Simulation summary

When ZnGa2Se4 (defective stannite, I-42m) is measured, the band gap is 2.32 eV (single crystal, 298 K, optical absorption). r²SCAN+rVV10 predicts that ZnGa2Se4 (space group P-42m) has a theoretical direct band gap of 1.72 eV. DFT-r2SCAN predicts that Rb2Ti4O9 (space group P-1) (spin polarization neglected) has a theoretical direct band gap of 3.50 eV. DFT-HSE06 gives Y3AgSiS7 (space group P63) a theoretical direct band gap of 3.00 eV, a calculated density of 4.24 g/cm³ and a ΔE vs. competing phases of 29 meV per atom. When Ag3AsO4 (P-43n) is measured, the band gap is 1.55 eV (powder, diffuse reflectance). DFT-HSE06 predicts that Ag3AsO4 (space group P-43n) has a theoretical direct band gap of 1.39 eV.